DFT results

Crystal	Space group	Case	experiment	Theory	Remark	Enthalpy of formation [eV per atom]
Ba4PbSeI2	P2/m	-	-	r²SCAN	-	-1.72
Zr3TaC4	Pm-3m	-	-	r²SCAN	-	-1.00
Sc3Co4Si4	Immm	-	-	GGA-PBEsol	-	-0.83
La2Cu2Se5	P42/m	-	-	MACE-MPA-0 (machine-learned potential)	-	-1.13
CaSiOSe2	P212121	-	-	GGA-PBEsol	-	-1.77
PtSn	Pm-3m	-	PtSn (P63/mmc): formation enthalpy = -0.607 eV per atom (give or take 0.022, at 298 K, by direct calorimetry)	HSE	-	-0.32
Ti4AuAsP2	P-6m2	-	-	revTPSS	doubtful: it includes the strain energy of another functional's geometry	-0.93
ordered MnAl0.5In0.5	P4/mmm	-	-	PET-OMat-S (machine-learned potential)	-	0.07
Mn3Sn2Se2	R-3m	-	-	WC	doubtful: it includes the strain energy of another functional's geometry	-0.24
Mg6Ag2Ga	P-3m1	-	-	revTPSS	doubtful: it includes the strain energy of another functional's geometry	-0.11
Ba2Sr2SnS5	P1	P1 order with 56% unlike pairs	-	GGA-PBEsol	-	-1.81
ordered HfGa0.5Al1.5	R-3m	-	-	r²SCAN	-	-0.51
ordered Bi2Te1.5S1.5	Cm	-	-	r2SCAN-L	doubtful: it includes the strain energy of another functional's geometry	-0.31
NbRu5Al4	P4/mmm	-	-	LDA	doubtful: it includes the strain energy of another functional's geometry	-0.60
rock-salt HfN	Fm-3m	-	formation enthalpy = -88.2 kcal/mol (B1, 298 K)	GGA-PBEsol	-	-1.95
AuAlSTe	I212121	-	-	LDA	doubtful: it includes the strain energy of another functional's geometry	-0.43